Simulation summary

Q: What does optB88-vdW give for HfTeH2 (R-3m)?
A: The bulk modulus B is 46 GPa.

Q: What does HSE06 hybrid DFT give for CdSiO3 (Ibam)?
A: The calculated energy band gap is 4.28 eV.
In experiments on CdSiO3 (P21/c), the band gap is 5.1 eV (powder, 10 K, synchrotron UV-VUV luminescence excitation edge).

Task: estimate the HSE06 hybrid DFT result for TiCuGa2 (P4/mmm, No. 123).
Answer: average DOS within approximately ±0.2 eV of the Fermi level 0.293 states/eV per atom, average electron speed at the Fermi level 6.664 10⁵ m/s, Voigt–Reuss–Hill shear modulus 74.11 GPa, isotropic Young's modulus in the Voigt–Reuss–Hill (VRH) scheme 185.7 GPa, C11 204.9 GPa and C12 86.93 GPa

Task: estimate the DFT-LDA result for Mg2Sc2Ni (I4/mmm, No. 139) (+1% biaxial strain in the (001) plane).
Answer: average DOS within approximately ±0.2 eV of the Fermi level 0.546 states/eV per atom, ΔE vs. the undeformed cell 1.139 meV atom⁻¹ and average in-plane normal stress (+ tensile, − compressive) 1.137 GPa

Task: estimate the MS1 result for LaCoSi3 (I4mm, No. 107) (remark: doubtful: it includes the strain energy of another functional's geometry).
Answer: formation enthalpy -0.53 eV/atom

Q: What does DFT (PBEsol) give for Au2Al2SSe3 (C2, No. 5)?
A: The formation enthalpy is -0.50 eV/atom.

Task: estimate the TM result for Au2CuSbSe4 (I-42m, No. 121) (at 1 GPa).
Answer: average DOS within approximately ±0.2 eV of the Fermi level 0.447 states/eV per atom

Q: What does DFT (PBEsol) give for MgSiAsP (I212121, No. 24)?
A: The mh* (harmonic average over directions) is 0.281 m₀, the Voigt–Reuss–Hill shear modulus is 29.33 GPa, the isotropic Young's modulus in the Voigt–Reuss–Hill (VRH) scheme is 76.96 GPa, the isotropic Poisson ratio (VRH) is 0.312 and the longitudinal sound velocity vl (polycrystalline) is 5.989 km/s.

Task: estimate the r2SCAN meta-GGA result for Cs2BaCa2Se4 (C2/m, No. 12).
Answer: static dielectric constant 9.6

Task: estimate the r2SCAN meta-GGA result for La2PtGe3 (Pmm2, No. 25).
Answer: calculated energy band gap 0.00 eV

Q: What does r2SCAN+D3(BJ)-ATM give for ilmenite-type ZnTiO3 (-1.2% biaxial strain in the (0001) plane)?
A: The static dielectric constant is 22.3.
As measured, unstrained ZnTiO3 (R-3) has a static permittivity of 20 (at 1 MHz).

Q: What does BEEF-vdW give for Ba2SeH2 (I4/mmm)?
A: The Voigt–Reuss–Hill shear modulus is 15.57 GPa, the isotropic Young's modulus in the Voigt–Reuss–Hill (VRH) scheme is 40.15 GPa, the C11 is 72.94 GPa, the C12 is 8.53 GPa and the C13 is 16.31 GPa.

Task: estimate the DFT (PBEsol) result for LaLu3S8 (P1).
Answer: vt (polycrystal) 2.238 km/s and elastic Debye temperature θD 266.4 K

Q: What does HSE06 hybrid DFT give for ordered Cd0.25Hg0.75S (P-43m, No. 215)?
A: The atomic volume is 25.8 Å³ per atom.

Q: What does HISS give for Au2InGaTe4 (I-42m, No. 121)?
A: The atomic volume is 31.1 Å³ per atom.

Q: What does r2SCAN meta-GGA give for Zn4O3S (I-42m) (at 12 GPa)?
A: The volumetric strain is -7.682 %.